## MoMn2Si in Fm-3m
PET-OMAD-S (machine-learned potential) results
longitudinal wave speed cL in a polycrystal: 7.054 km s⁻¹
vt (polycrystal): 3.652 km s⁻¹
Debye temperature (elastic): 535.7 K

## SrScS2Cl in C2/m
DFT (PBEsol) results
hole effective mass (harmonic mean over directions): 0.691 m_0

## ordered Ga0.625Al0.375Sb in P3m1
PET-OMat-S (machine-learned potential) results
average volume per atom: 30.1 Å^3/atom

## MgTaCu2 in P4/mmm
LAK results
formation energy from the elements: 0.07 eV/atom

## magnesium sulfide (MgS) in R3m
DFT (PBEsol) results
average volume per atom: 22.6 Å^3/atom
experiment: MgS (Fm-3m): volume = 17.61 Å³/atom (diffraction)

## MgZn3SeTe3 in R3m
WC results
theoretical Eg: 1.23 eV

## LaMgAuAg in R3m
MS-PBEl results
formation energy from the elements: -0.58 eV/atom

## TiNb6In in Pm-3
DFT (PBEsol) results
bulk modulus K: 169 GPa